Simulation summary

[PBEsol] AgMgSr (No. 129), fixed SrMgZn cell: e-ph resistivity at 300 K (I ∥ ab) = 10.86 μΩ cm, phonon-limited resistivity along the c axis at 300 K = 26.97 μΩ cm, electron-phonon coupling constant λ = 0.304, electron MFP at 300 K = 11.64 nm
[PET-OMat-S (machine-learned potential)] InNi6V (No. 123): elastic stiffness c44 = 99.19 GPa, Poisson's ratio from the Hill-averaged bulk and shear moduli = 0.301, vL (polycrystal) = 5.683 km s⁻¹, vt (polycrystal) = 3.034 km s⁻¹, Debye temperature ΘD from the average sound velocity = 440.3 K
[vdW-DF3-opt2] Cs2LiRhCl6 (P-3m1): elastic stiffness c33 = 42.49 GPa, elastic stiffness c44 = 5.72 GPa, Poisson's ratio from the Hill-averaged bulk and shear moduli = 0.278, vL (polycrystal) = 2.910 km s⁻¹, vt (polycrystal) = 1.613 km s⁻¹, Debye temperature ΘD from the average sound velocity = 180.7 K
[HSE06] SnAs2S2Te2 (No. 160) (remark: doubtful: it includes the strain energy of another functional's geometry): formation energy from the elements = 0.0 eV atom⁻¹
[HSE06] Al2InPAs2 (No. 71): volume per atom = 19 Å3/atom
[PBEsol] In2NP (No. 156), +0.75% isotropic strain within the (0001) plane: volume per atom = 20 Å3/atom
[PBEsol] AlGa3In2As6 (No. 115): computed minimum vertical band gap = 0.180 eV
[MACE-MPA-0 (machine-learned potential)] ZnCuTi4 (No. 123) (remark: without LO-TO splitting): top zone-centre optical mode = 260 1/cm
[HSE06] ordered Mg0.2Zn0.8Te (No. 119): formation energy from the elements = -0.7 eV atom⁻¹
[r²SCAN] ordered PbSe0.8Te0.2 (No. 166), -2% isotropic strain within the (0001) plane (remark: without LO-TO splitting): top zone-centre optical mode = 153 1/cm
[PBEsol] SrAuCuSi2 (I-4m2) (remark: without LO-TO splitting): top zone-centre optical mode = 376 1/cm
[PBEsol] Cd2Pb2SeS3 (C2), on the lattice of Cd2Hg2SeS3 (remark: without LO-TO splitting): top zone-centre optical mode = 336 1/cm
[PBEsol] MgCd2STe2 (No. 119) (remark: without LO-TO splitting): top zone-centre optical mode = 284 1/cm
[PBEsol] Fe3Ge (Fm-3m), +2.4% uniaxial strain along [111]: volume per atom = 11 Å3/atom; vs observed: unstrained Fe3Ge (P63/mmc): volume 12.21 Å³/atom (diffraction)
[AM05] Ni2Y2Te (No. 187), +2% isotropic strain within the (0001) plane: D(E) averaged from about 0.2 eV below to about 0.2 eV above EF = 1.181 states/eV per atom
[r²SCAN] FeBaSeO6 (No. 149), fixed BaFeTeO6 cell (remark: doubtful): net magnetic moment μ = 0.2 Bohr magnetons per atom